First-principles data

VTi$_{3}$Si$_{3}$Ge in Pm, monoclinic / DFT (PBEsol) / theoretical electronic band gap 0.0 eV
PdK$_{2}$O$_{2}$ in Immm, orthorhombic, cell parameters taken from Ag$_{2}$PdO$_{2}$ / DFT (PBEsol) / theoretical minimum vertical band gap 1.752 eV
GaInAs$_{2}$ in Pmn2$_{1}$, orthorhombic / DFT (LDA) / V/N 25 Å^3/atom
RuIrNiCu in Pmm2, -1.5% uniaxial strain along [100], other dimensions held / DFT (PBE) (remark: doubtful) / axial stress under uniaxial loading (tensile positive) -7.209 GPa
Mo$_{2}$Ti$_{5}$C$_{3}$N$_{4}$ in Imm2, orthorhombic, -3% (100) biaxial strain / DFT (PBEsol) / longest C–neighbour distance in the first coordination sphere 2.183 Å / ε$_{⊥}$ (normal to the (100) plane) 2.012 %
MnTe in P63/mmc, at 4 GPa / DFT (PBE) / average Fermi velocity 3.157 10⁵ m/s / largest local spin magnetic moment μ$_{spin}$ 3.659 μB [experiment: MnTe (P63/mmc): ordered moment 4.62 μB (for Mn, at 2 K, by neutron diffraction, on a single crystal)]
HfTiCN in P4/mmm, tetragonal, +2.25% (001) biaxial strain / WC / electronic density of states near the Fermi level (within about 0.2 eV) 0.295 states/eV per atom / average Fermi velocity 6.673 10⁵ m/s / strain energy 21.21 meV atom⁻¹ / avg. in-plane stress (+ = tension) 13.60 GPa
cubic PbTiO3 in Pm-3m, at 4 GPa / PET-MAD-S 1.6+D3(BJ) (machine-learned potential) / V/N 12 Å^3/atom [experiment: PbTiO3 (P4mm) at ambient pressure: volume 12.66 Å³/atom (90 K, diffraction)]